First-principles data

An ultrathin sheet of CdMnCl4 (uniaxially strained in-plane by +2%, normal to a shortest lattice vector) was studied in PBE+U, where its mean electron effective mass equals 0.47 electron masses.
ordered AlSe0.5S0.5 [#160] was studied in SevenNet-0+D3(BJ) (machine-learned potential), where its shear modulus (Hill average) equals 13.28 GPa, its Young's modulus (Hill average) equals 32.70 GPa, its elastic constant C11 equals 69.29 GPa, its elastic constant C12 equals 21.88 GPa, its elastic constant C13 equals -1.81 GPa and its elastic constant C33 equals 31.34 GPa.
Zn7S5Se2 [#119] was studied in GGA-PBEsol, where its volume equals 20.1 Å³ per atom.
MoSSe [#186] was studied in DFT-LDA, where its hole mass (harmonic mean over directions) equals 0.784 m_e.
When NaHF2 (R-3m) is measured, the volume is 11.98 Å³/atom (diffraction). NaHF2 [R-3m] was studied in PET-MAD-S 1.6+D3(BJ) (machine-learned potential), where its volume equals 11.5 Å³ per atom.
ordered CsTlBr1.5Cl1.5 [#42] (uniaxially strained by +1.6% along [010], zero transverse strain) was studied in GGA-PBEsol, where its mean electron effective mass equals 0.24 electron masses.
An ultrathin sheet of MgGeSe2 was studied in GGA-PBEsol, where its formation energy equals -0.42 eV per atom.
Within r2SCAN+D3(BJ), NbWS4 [#8] (-1.5% strain applied along the [010] axis) is found to have a density of states within about 0.2 eV of the Fermi level of 0.423 states/eV per atom, an energy relative to the unstrained cell of 2.921 meV/atom and a uniaxial stress, positive in tension of -3.298 GPa.
Within WC, ordered Nb0.5Ta0.5C [#123] is found to have a volume of 11.0 Å³ per atom.
ordered CdSnS1.5Te0.5 [#47] (pressure: 4 GPa) was studied in WC, where its density of states within about 0.2 eV of the Fermi level equals 0.193 states/eV per atom.
Within optB88-vdW, ordered Sr0.5Ca0.5TiO3 [#121] (under biaxial strain of -1.5% in the (001) plane) is found to have a volume of 11.5 Å³ per atom.
Within AM05, a sheet of ScSbSe2Te (remark: doubtful) is found to have an electron affinity of 4.10 eV.
Ti3Ta2Al11 [P4mm] (+3.6% uniaxial strain along [100]) was studied in PET-OMAD-S (machine-learned potential), where its volume equals 15.8 Å³ per atom.
Within GGA-PBE, SnSiO4 [I41/a] is found to have a density of 5.755 g/cm³, a mean distance to the nearest neighbour of 1.742 Å, a lattice constant a of 4.710 Å, a lattice constant c of 10.97 Å and a mean distance from the Sn site to its 8 nearest neighbours of 2.234 Å.
Within GGA-PBEsol, FeMg3S8 [R-3] is found to have a formation energy of -0.83 eV per atom.
Within GGA-PBEsol, HfNb3O8 [#71] (under biaxial strain of +3.6% in the (010) plane) is found to have a density of states within about 0.4 eV of the Fermi level of 0.488 states/eV per atom.